Crystal  Symmetry  Case  experiment  Method  Calculated band gap [eV]
MgZnO2  I41/amd  at 2.5 GPa  Mg0.5Zn0.5O (alloy): band gap = 4.5 eV (film, metastable solid solution)  HSE  3.79
Ga2SSe2  Imm2  -  -  GGA-PBEsol  1.23
Ba4SbICl4  Cm  +1.5% uniaxial strain along [010], other dimensions held  -  TPSSh  2.35
Ba2GeSe4  Ama2  -0.8% biaxial strain in the (001) plane  -  HSE  2.75
AlTe  Fm-3m  uniaxial strain ∥ [001]: +1.5%  -  GGA-PBEsol  0.00
HfTaGaC  P-3m1  under biaxial strain of +1% in the (11-20) plane  -  r2SCAN+SOC  0.00
H2CdO2  Cm  under biaxial strain of +3% in the (001) plane  H2CdO2 (P-3m1): band gap = 4.45 eV (nanostructure, 40 nm, optical absorption)  revPBE0  4.26
zinc-blende ZnS  -  applied [110]–[001] shear of +4.5%  unstrained ZnS (sphalerite, F-43m): band gap = 3.6 eV (at Γ)  HSE  3.24
VPd2Ni  P4/mmm  same cell size and shape as VPd2Au  -  HSE  0.00
VPtS3Te  P3m1  same cell size and shape as SnPtS3Te  -  DFT-LDA  0.00
HfZrTiN3  P-6m2  -  -  HSE  0.00
AgZnVO4  I-4  -  -  B3PW91  3.85
AgGaGeSe4  I-4  uniaxial strain ∥ [100]: +1.2%  unstrained AgGaGeSe4 (tetragonal): band gap = 2.27 eV  evGW0@r2SCAN  2.41
Ga4NP2As  I-42m  applied [110]–[001] shear of +1.8%  -  HSE  1.48
Ag2InSnSb2  R3m  uniaxial strain ∥ [0001]: -2.25%  -  BEEF-vdW  0.00
NbSiAs  P4/nmm  -2% biaxial strain in the (110) plane  unstrained NbSiAs (PbFCl type, P4/nmm): band gap = 0 eV (a metal, no gap)  HSE03  0.00